Q: What does MACE-MPA-0+D3(BJ) (machine-learned potential) give for ordered Mg₀.₅Zn₀.₅SiO₃ [R3]?
A: The shear modulus (VRH average) is 99.43 GPa, the VRH Young's modulus is 255.3 GPa, the single-crystal elastic constant C11 is 415.3 GPa, the single-crystal elastic constant C12 is 151.0 GPa, the single-crystal elastic constant C13 is 87.03 GPa and the single-crystal elastic constant C33 is 320.8 GPa.

Q: What does PET-OMAD-S (machine-learned potential) give for LiLaGeP₂ [Pmmm]?
A: The shear modulus (VRH average) is 18.75 GPa, the VRH Young's modulus is 51.10 GPa, the Hill-averaged Poisson ratio is 0.362, the polycrystalline P-wave velocity is 4.175 km/s, the transverse acoustic velocity v_T in polycrystalline form is 1.940 km/s and the θ_D from the mean sound velocity is 245.1 K.

Q: What does PET-OMAD-S (machine-learned potential) give for PdPtGe [Pm]?
A: The shear modulus (VRH average) is 35.39 GPa, the VRH Young's modulus is 99.73 GPa, the Hill-averaged Poisson ratio is 0.409, the polycrystalline P-wave velocity is 4.068 km/s, the transverse acoustic velocity v_T in polycrystalline form is 1.596 km/s and the θ_D from the mean sound velocity is 218.8 K.

Task: estimate the DFT-PBEsol result for B2 TiZn [Pm-3m].
Answer: shear modulus (VRH average) 56.17 GPa, VRH Young's modulus 146.8 GPa, single-crystal elastic constant C11 153.6 GPa, single-crystal elastic constant C12 113.5 GPa, single-crystal elastic constant C44 108.6 GPa and Hill-averaged Poisson ratio 0.307

Task: estimate the PET-OMAD-S (machine-learned potential) result for cubic RbCdCl₃ (fixed CsCdCl₃ cell).
Answer: shear modulus (VRH average) 14.17 GPa, VRH Young's modulus 36.76 GPa, single-crystal elastic constant C11 58.38 GPa, single-crystal elastic constant C12 16.23 GPa, single-crystal elastic constant C44 10.80 GPa and Hill-averaged Poisson ratio 0.298

Q: What does PET-OMat-S (machine-learned potential) give for ordered W₀.₂₅Mo₀.₇₅ [P2/m]?
A: The shear modulus (VRH average) is 120.5 GPa, the VRH Young's modulus is 313.0 GPa, the Hill-averaged Poisson ratio is 0.299, the polycrystalline P-wave velocity is 5.838 km/s, the transverse acoustic velocity v_T in polycrystalline form is 3.126 km/s and the θ_D from the mean sound velocity is 413.5 K.

Task: estimate the SevenNet-0 (machine-learned potential) result for ZrSi₅C₆ [P3m1].
Answer: shear modulus (VRH average) 72.11 GPa, VRH Young's modulus 193.3 GPa, single-crystal elastic constant C11 351.2 GPa, single-crystal elastic constant C12 138.7 GPa, single-crystal elastic constant C13 110.7 GPa and single-crystal elastic constant C33 390.9 GPa

Task: estimate the PET-OMAD-S (machine-learned potential) result for ordered W₀.₅Mo₀.₅Al₅ [P312].
Answer: shear modulus (VRH average) 96.27 GPa, VRH Young's modulus 232.8 GPa, single-crystal elastic constant C11 245.4 GPa, single-crystal elastic constant C12 64.47 GPa, single-crystal elastic constant C13 75.48 GPa and single-crystal elastic constant C33 281.6 GPa

Q: What does MACE-MPA-0 (machine-learned potential) give for ordered Ta₀.₅Nb₀.₅O₂ [Cmmm]?
A: The shear modulus (VRH average) is 69.41 GPa, the VRH Young's modulus is 189.0 GPa, the Hill-averaged Poisson ratio is 0.361, the polycrystalline P-wave velocity is 6.442 km/s, the transverse acoustic velocity v_T in polycrystalline form is 3.001 km/s and the θ_D from the mean sound velocity is 437.9 K.

Task: estimate the DFT-PBE result for B3 ZnO.
Answer: shear modulus (VRH average) 39.50 GPa, VRH Young's modulus 107.4 GPa, single-crystal elastic constant C11 153.7 GPa, single-crystal elastic constant C12 114.2 GPa and single-crystal elastic constant C44 62.66 GPa
In the lab, ZnO (P63mc) shows a shear modulus of 44.2 GPa and a Young's modulus of 120 GPa (303 K).

Q: What does MACE-MPA-0 (machine-learned potential) give for In₂Si₃O₉ [P6₃/mcm]?
A: The shear modulus (VRH average) is 44.41 GPa, the VRH Young's modulus is 119.8 GPa, the Hill-averaged Poisson ratio is 0.349, the polycrystalline P-wave velocity is 6.727 km/s, the transverse acoustic velocity v_T in polycrystalline form is 3.238 km/s and the θ_D from the mean sound velocity is 463.1 K.

Q: What does SevenNet-l3i5 (machine-learned potential) give for Hf₂Zr₃CN₄ [R-3m]?
A: The shear modulus (VRH average) is 129.6 GPa, the VRH Young's modulus is 331.8 GPa, the single-crystal elastic constant C11 is 419.1 GPa, the single-crystal elastic constant C12 is 163.1 GPa, the single-crystal elastic constant C13 is 178.1 GPa and the single-crystal elastic constant C33 is 388.6 GPa.

Q: What does EAM (force field) give for PtCu₄Al₂ [R3m]?
A: The shear modulus (VRH average) is 31.13 GPa, the VRH Young's modulus is 84.41 GPa, the single-crystal elastic constant C11 is 147.4 GPa, the single-crystal elastic constant C12 is 77.64 GPa, the single-crystal elastic constant C13 is 63.70 GPa and the single-crystal elastic constant C33 is 173.8 GPa.

Q: What does DFT-PBE give for ordered In₀.₅Ga₀.₅Sb [P3m1] (remark: doubtful)?
A: The shear modulus (VRH average) is 22.56 GPa, the VRH Young's modulus is 56.89 GPa, the single-crystal elastic constant C11 is 71.51 GPa, the single-crystal elastic constant C12 is 26.03 GPa, the single-crystal elastic constant C13 is 18.76 GPa and the single-crystal elastic constant C33 is 86.69 GPa.

Q: What does DFT-PBEsol give for cubic Ca₂Sn [Fm-3m]?
A: The shear modulus (VRH average) is 21.62 GPa, the VRH Young's modulus is 53.28 GPa, the single-crystal elastic constant C11 is 67.01 GPa, the single-crystal elastic constant C12 is 16.22 GPa and the single-crystal elastic constant C44 is 19.42 GPa.

Q: What does PET-OMAD-S (machine-learned potential) give for Al₃P₂As [P3m1]?
A: The shear modulus (VRH average) is 39.86 GPa, the VRH Young's modulus is 102.2 GPa, the single-crystal elastic constant C11 is 140.2 GPa, the single-crystal elastic constant C12 is 52.63 GPa, the single-crystal elastic constant C13 is 42.37 GPa and the single-crystal elastic constant C33 is 147.5 GPa.

Q: What does PET-MAD-S 1.6 (machine-learned potential) give for Ir₂Au₂Ga₃Sn₃ [Pm]?
A: The shear modulus (VRH average) is 28.67 GPa and the VRH Young's modulus is 78.32 GPa.

Task: estimate the PET-OMat-S (machine-learned potential) result for YScInN₃ [Cm].
Answer: shear modulus (VRH average) 100.9 GPa, VRH Young's modulus 250.1 GPa, Hill-averaged Poisson ratio 0.239, polycrystalline P-wave velocity 6.936 km/s, transverse acoustic velocity v_T in polycrystalline form 4.061 km/s and θ_D from the mean sound velocity 568.0 K

Task: estimate the SevenNet-l3i5+D3(BJ) (machine-learned potential) result for Bi₂Sb₄SeTe₈ [Cm].
Answer: shear modulus (VRH average) 16.26 GPa, VRH Young's modulus 42.66 GPa, Hill-averaged Poisson ratio 0.312, polycrystalline P-wave velocity 2.908 km/s, transverse acoustic velocity v_T in polycrystalline form 1.521 km/s and θ_D from the mean sound velocity 160.3 K

Q: What does PET-OMat-S (machine-learned potential) give for HfWO4 [Pc]?
A: The shear modulus (VRH average) is 100.0 GPa, the VRH Young's modulus is 260.7 GPa, the Hill-averaged Poisson ratio is 0.303, the polycrystalline P-wave velocity is 5.913 km/s, the transverse acoustic velocity v_T in polycrystalline form is 3.143 km/s and the θ_D from the mean sound velocity is 461.2 K.

Task: estimate the MACE-MPA-0 (machine-learned potential) result for YSc₂InN₄ [R-3m].
Answer: shear modulus (VRH average) 106.6 GPa, VRH Young's modulus 265.9 GPa, single-crystal elastic constant C11 354.9 GPa, single-crystal elastic constant C12 111.2 GPa, single-crystal elastic constant C13 90.08 GPa and single-crystal elastic constant C33 293.1 GPa

Q: What does PBE+D3(BJ) give for ordered CdS₀.₅Se₀.₅ [R3m]?
A: The shear modulus (VRH average) is 14.76 GPa, the VRH Young's modulus is 40.60 GPa, the single-crystal elastic constant C11 is 79.21 GPa, the single-crystal elastic constant C12 is 43.94 GPa and the single-crystal elastic constant C13 is 39.39 GPa.

Q: What does DFT (LDA) give for In₃PSb₂ [Imm2]?
A: The shear modulus (VRH average) is 25.52 GPa, the VRH Young's modulus is 65.95 GPa, the Hill-averaged Poisson ratio is 0.292, the empirical-model Hv is 3.854 GPa, the polycrystalline P-wave velocity is 3.935 km/s and the transverse acoustic velocity v_T in polycrystalline form is 2.132 km/s.

Task: estimate the SevenNet-0 (machine-learned potential) result for ordered Hf₀.₅Zr₀.₅B [P4/mmm].
Answer: shear modulus (VRH average) 79.37 GPa, VRH Young's modulus 203.8 GPa, single-crystal elastic constant C11 258.1 GPa, single-crystal elastic constant C12 161.8 GPa, single-crystal elastic constant C13 54.36 GPa and single-crystal elastic constant C33 359.3 GPa

Q: What does rigid-ion Morse (force field) give for cubic BaZrO₃?
A: The shear modulus (VRH average) is 104.3 GPa, the VRH Young's modulus is 262.3 GPa, the single-crystal elastic constant C11 is 375.9 GPa, the single-crystal elastic constant C12 is 82.81 GPa, the single-crystal elastic constant C44 is 82.80 GPa and the Hill-averaged Poisson ratio is 0.258.
Measurements on it find a shear modulus of 103 GPa, a Young's modulus of 240.5 GPa (polycrystal, 96% dense, 298 K) and a Poisson's ratio of 0.237 (polycrystal, 96% dense, 298 K).

Task: estimate the DFT-PBEsol result for KI [Fm-3m].
Answer: shear modulus (VRH average) 6.15 GPa, VRH Young's modulus 15.79 GPa, single-crystal elastic constant C11 29.73 GPa, single-crystal elastic constant C12 3.49 GPa and single-crystal elastic constant C44 3.50 GPa
As measured, it has a shear modulus of 6.21 GPa, a Young's modulus of 14 GPa, a C11 of 27.6 GPa (295 K), a C12 of 4.3 GPa (cubic, single crystal, 298 K) and a C44 of 3.7 GPa (rocksalt).

Q: What does PET-OMAD-S (machine-learned potential) give for HgZnS2 [P3m1]?
A: The shear modulus (VRH average) is 22.14 GPa, the VRH Young's modulus is 59.65 GPa, the single-crystal elastic constant C11 is 89.24 GPa, the single-crystal elastic constant C12 is 50.00 GPa, the single-crystal elastic constant C13 is 46.91 GPa and the single-crystal elastic constant C33 is 123.2 GPa.

Q: What does SevenNet-0 (machine-learned potential) give for Sc₂PtPdBi₂ [R3m]?
A: The shear modulus (VRH average) is 18.35 GPa, the VRH Young's modulus is 51.65 GPa, the single-crystal elastic constant C11 is 118.8 GPa, the single-crystal elastic constant C12 is 81.23 GPa, the single-crystal elastic constant C13 is 78.98 GPa and the single-crystal elastic constant C33 is 120.1 GPa.

Task: estimate the MACE-MPA-0 (machine-learned potential) result for ZnSnPAs [I212121].
Answer: shear modulus (VRH average) 28.73 GPa and VRH Young's modulus 75.30 GPa

Task: estimate the DFT-PBEsol result for ordered AlP₀.₅As₀.₅ [P-4m2].
Answer: shear modulus (VRH average) 42.51 GPa, VRH Young's modulus 108.2 GPa, single-crystal elastic constant C11 144.8 GPa, single-crystal elastic constant C12 33.53 GPa and single-crystal elastic constant C13 60.15 GPa

Task: estimate the rigid-ion Morse (force field) result for Ba2ZrSnO6 [P4/mmm].
Answer: shear modulus (VRH average) 99.12 GPa, VRH Young's modulus 248.3 GPa, single-crystal elastic constant C11 325.0 GPa, single-crystal elastic constant C12 88.82 GPa, single-crystal elastic constant C13 90.39 GPa and single-crystal elastic constant C33 315.1 GPa

Q: What does DFT-PBEsol give for RuAl₂ [I4/mmm]?
A: The shear modulus (VRH average) is 127.0 GPa, the VRH Young's modulus is 308.0 GPa, the single-crystal elastic constant C11 is 306.0 GPa, the single-crystal elastic constant C12 is 120.5 GPa, the single-crystal elastic constant C13 is 118.0 GPa and the single-crystal elastic constant C33 is 284.7 GPa.